DFT results

Crystal  Symmetry  Case  Method  Result  experiment
CaTa11N12  R32  -  DFT (r2SCAN)  mean atomic volume 11.0 Å3/atom  -
InSiTe3  R-3  -  r2SCAN+rVV10  calculated bandgap 0.99 eV  -
Y6As5Te(10-1) surface  C2/m  -  r2SCAN+rVV10  surface energy 0.84 J/m²  -
CaBiO3  P21/c  (10-1) surface  r2SCAN+rVV10  surface energy 1.04 J/m²  -
FeCo2  P4/mmm  neutral missing cobalt atom  DFT (r2SCAN)  M_tot(with vacancy) − M_tot(pristine) -2.02 Bohr magnetons  -
Ba2Au3Zn  Pmm2  -  DFT (r2SCAN)  formation energy from the elements -0.72 eV atom⁻¹  -
gadolinium cuprate(103) surface  I4/mmm  -  DFT (r2SCAN)  surface energy 1.11 J/m²  -
Fe3AlSi2  P6/mmm  -  DFT (r2SCAN)  formation energy from the elements -0.21 eV atom⁻¹  -
YScAl(011) surface  Cmcm  -  DFT (r2SCAN)  vacuum work function 3.16 eV  -
zircon-type calcium chromate  -  -  r2SCAN+rVV10  modulus of rigidity (G) 31 GPa; tensile modulus 83 GPa  -
Th4OsSe3  P2/c  -  r2SCAN+rVV10  calculated bandgap 0.00 eV  -
AgAs2  P21/c  -  the study of doping limits (r2SCAN, against HSE06's band edges)  n-type Fermi-level limit below EC 0.21 eV; EF − EV at the p-type doping limit -0.46 eV; lesser of the p-type doping limit above EV and the n-type doping limit below EC -0.46 eV  -
Nd2TeSe  R3m  -  r2SCAN+rVV10  modulus of rigidity (G) 39 GPa; tensile modulus 99 GPa  -
hexagonal close-packed technetium  -  -  DFT (r2SCAN)  K0 319 GPa  bulk modulus = 281 GPa
Pb3TiO5  P21  -  r2SCAN with spin-orbit coupling  r2SCAN spin splitting at the conduction band minimum 24 meV; ΔE_valley (VBM, r2SCAN) 0.000 meV  -
InRuO4  P21/c  -  r2SCAN+rVV10  K0 204 GPa  -
CdSc2Te4  Fd-3m  -  r2SCAN+rVV10  mean atomic volume 31.7 Å3/atom  -
Ti2Mn3Ge(11-22) surface  P63/mmc  -  DFT (r2SCAN)  surface energy 1.77 J/m²  -
Ga7AlAs8  F-43m  Sn on As's site  r2SCAN, against HSE06's band edges  acceptor transition level relative to the valence band maximum 0.30 eV; distance of the deepest charge transition level from the closer band edge 0.30 eV  -
BaCo2Si2  I4/mmm  (001) surface, no spin  DFT (r2SCAN)  surface energy 0.91 J/m²  -
Ti6O2N  P-31m  -  DFT (r2SCAN)  crystallographic density Dx 5.08 g/cc; signed distance to the hull of all other phases (positive above) 23 meV/atom; cohesive energy Ec 6.06 eV atom⁻¹; DOS at the Fermi level 0.67 per eV per atom  -
TlC4N4H2  C2/c  -  DFT (r2SCAN)  elongation of the Wulff polyhedron 1.81; flatness of the crystal's equilibrium form 1.13; area fraction of the dominant facet family in the Wulff shape 34 %; area-weighted mean surface energy from the Wulff construction 0.15 J/m²; E_f of a 5 nm nanoparticle 0.163 eV atom⁻¹; Wadell sphericity of the Wulff polyhedron 0.84  -
Ca2Sb  I4/mmm  -  r2SCAN+rVV10  mean atomic volume 31.2 Å3/atom  Ca2Sb (I4mm): volume = 30.04 Å³/atom (diffraction)
La2GaN3  C2/c  -  DFT (r2SCAN)  K0 132 GPa  -